Simulation summary

MgSrSSe (R3m, rhombohedral)
functional: SCAN+rVV10
enthalpy of formation: -1.93 eV per atom

NiTi₂HfSi₄ (Pm, monoclinic)
functional: r²SCAN
enthalpy of formation: -0.56 eV per atom

Ir3PtAl4 (R-3m)
functional: rev-vdW-DF2
remark: doubtful: it includes the strain energy of another functional's geometry
enthalpy of formation: -0.89 eV per atom

MoWNbS₆ (P3m1, trigonal)
functional: r²SCAN+D3(BJ)
enthalpy of formation: -1.10 eV per atom

B2 scandium antimonide
functional: PBEsol
enthalpy of formation: -0.66 eV per atom
experiment: ScSb (Fm-3m): formation enthalpy = -224 kJ/mol (298 K, direct synthesis calorimetry)

Cs3RhO4 (I4/mmm)
functional: AM05
remark: doubtful: it includes the strain energy of another functional's geometry
enthalpy of formation: -1.20 eV per atom

Zn₂BaSi (P6₃/mmc, hexagonal)
functional: PBEsol
enthalpy of formation: -0.18 eV per atom

Bi₂ScSe₄ (R3̄m, rhombohedral)
functional: HSE06
remark: doubtful: it includes the strain energy of another functional's geometry
enthalpy of formation: -0.76 eV per atom

Y3TiO (Pm-3m)
functional: SevenNet-l3i5 (machine-learned potential)
enthalpy of formation: -1.10 eV per atom

SrPbPBr (R3m, rhombohedral)
functional: RPA@r²SCAN
enthalpy of formation: -1.28 eV per atom

Pt₂MnSb (I4/mmm, tetragonal)
functional: HSE06
remark: doubtful: it includes the strain energy of another functional's geometry
enthalpy of formation: -0.48 eV per atom

WC2 (R-3m)
functional: HSE06
enthalpy of formation: 1.11 eV per atom

Zn₄CdMgO₆ (P3m1, trigonal)
functional: SCAN
remark: doubtful: it includes the strain energy of another functional's geometry
enthalpy of formation: -1.75 eV per atom

MnMgSi (P4/nmm, tetragonal)
functional: SevenNet-0 (machine-learned potential)
remark: doubtful: it relaxed to a cell whose proportions differ from the given one's by over 8%
enthalpy of formation: -0.17 eV per atom

B4 magnesium sulfide
functional: r²SCAN
enthalpy of formation: -1.67 eV per atom
experiment: MgS (Fm-3m): formation enthalpy = -347 kJ/mol (298 K)

Sn₃Ge₁₂C (P3m1, trigonal)
functional: PBEsol
enthalpy of formation: 0.25 eV per atom